## A15 Nb3Pb (Pm-3n)
anisotropic Eliashberg theory in PBEsol results
Tc obtained by solving the anisotropic Eliashberg equations: 26.8 K
lab value: superconducting temperature 5.6 K (A15)

## LiIrBe₂ intermetallic (Fm3̄m)
anisotropic Eliashberg theory in PBEsol results
Tc obtained by solving the anisotropic Eliashberg equations: 1.0 K

## cubic perovskite CaPdH₃
anisotropic Eliashberg theory in PBEsol results
Tc obtained by solving the anisotropic Eliashberg equations: 0.0 K

## Pt5PbGe (P4/mmm)
anisotropic Eliashberg theory in PBEsol results
Tc obtained by solving the anisotropic Eliashberg equations: 0.0 K

## palladium monohydride (Fm3̄m)
anisotropic Eliashberg theory in PBEsol results
Tc obtained by solving the anisotropic Eliashberg equations: 37.9 K
lab value: superconducting temperature 8.8 K

## Hf₂NS (P6₃/mmc)
anisotropic Eliashberg theory in PBEsol results
Tc obtained by solving the anisotropic Eliashberg equations: 4.5 K

## 1T-tantalum carbosulfide
anisotropic Eliashberg theory in PBEsol results
Tc obtained by solving the anisotropic Eliashberg equations: 1.4 K

## LiGe₂P₂ (R3̄m)
anisotropic Eliashberg theory in PBEsol results
Tc obtained by solving the anisotropic Eliashberg equations: 1.4 K

## Rh₃Sn intermetallic (Pm3̄m)
anisotropic Eliashberg theory in PBEsol results
Tc obtained by solving the anisotropic Eliashberg equations: 2.4 K

## LiPbSn2 (P4/mmm)
anisotropic Eliashberg theory in PBEsol results
Tc obtained by solving the anisotropic Eliashberg equations: 3.4 K

## LuCoGa5 (P4/mmm)
anisotropic Eliashberg theory in PBEsol results
Tc obtained by solving the anisotropic Eliashberg equations: 0.0 K

## Zr₂PI₂ (P3̄m1)
anisotropic Eliashberg theory in PBEsol results
Tc obtained by solving the anisotropic Eliashberg equations: 0.0 K

## LaMg₂Ni intermetallic (Cmcm)
anisotropic Eliashberg theory in PBEsol results
Tc obtained by solving the anisotropic Eliashberg equations: 0.3 K

## KAuGeH (P3m1)
anisotropic Eliashberg theory in PBEsol results
Tc obtained by solving the anisotropic Eliashberg equations: 1.1 K

## Li2IrGa3 (P-3m1)
anisotropic Eliashberg theory in PBEsol results
Tc obtained by solving the anisotropic Eliashberg equations: 4.7 K

## Mo₂H₃ (molybdenum hydride) (P3̄m1)
anisotropic Eliashberg theory in PBEsol results
Tc obtained by solving the anisotropic Eliashberg equations: 0.5 K

## PtHg (P4/mmm)
anisotropic Eliashberg theory in PBEsol results
Tc obtained by solving the anisotropic Eliashberg equations: 0.0 K

## Pt₂Ge (platinum germanide) (I4/mmm)
anisotropic Eliashberg theory in PBEsol results
Tc obtained by solving the anisotropic Eliashberg equations: 0.2 K

## TiMo2C2 (P-3m1)
anisotropic Eliashberg theory in PBEsol results
Tc obtained by solving the anisotropic Eliashberg equations: 0.5 K

## ThSnSe (thorium tin selenide) (P4/nmm)
anisotropic Eliashberg theory in PBEsol results
Tc obtained by solving the anisotropic Eliashberg equations: 0.0 K

## Rb₂Nb₄O₅F₂ (I4/mmm)
anisotropic Eliashberg theory in PBEsol results
Tc obtained by solving the anisotropic Eliashberg equations: 0.0 K

## CaRuSi (P4/nmm)
anisotropic Eliashberg theory in PBEsol results
Tc obtained by solving the anisotropic Eliashberg equations: 0.0 K

## ThPo (Pm3̄m)
anisotropic Eliashberg theory in PBEsol results
Tc obtained by solving the anisotropic Eliashberg equations: 0.0 K

## CuBe intermetallic (Pm3̄m)
anisotropic Eliashberg theory in PBEsol results
Tc obtained by solving the anisotropic Eliashberg equations: 0.0 K

## Nb2Si (I4/mcm)
anisotropic Eliashberg theory in PBEsol results
Tc obtained by solving the anisotropic Eliashberg equations: 0.3 K

## Sr₂Cd intermetallic (I4/mmm)
anisotropic Eliashberg theory in PBEsol results
Tc obtained by solving the anisotropic Eliashberg equations: 0.0 K

## NaTl-type LiZn (Fd-3m)
anisotropic Eliashberg theory in PBEsol results
Tc obtained by solving the anisotropic Eliashberg equations: 0.4 K

## LiOsAl₂ intermetallic (Fm3̄m)
anisotropic Eliashberg theory in PBEsol results
Tc obtained by solving the anisotropic Eliashberg equations: 0.3 K

## V₆OsPd intermetallic (Pm3̄)
anisotropic Eliashberg theory in PBEsol results
Tc obtained by solving the anisotropic Eliashberg equations: 0.0 K

## CdI2-type titanium(IV) telluride
anisotropic Eliashberg theory in PBEsol results
Tc obtained by solving the anisotropic Eliashberg equations: 0.2 K

## CaAlSi (calcium aluminum silicide) (P6₃/mmc)
anisotropic Eliashberg theory in PBEsol results
Tc obtained by solving the anisotropic Eliashberg equations: 4.1 K
lab value: CaAlSi (cubic Laves, Fd-3m): superconducting temperature 2.6 K (prepared under high pressure)

## MgPd₃H (magnesium palladium hydride) (Pm3̄m)
anisotropic Eliashberg theory in PBEsol results
Tc obtained by solving the anisotropic Eliashberg equations: 5.7 K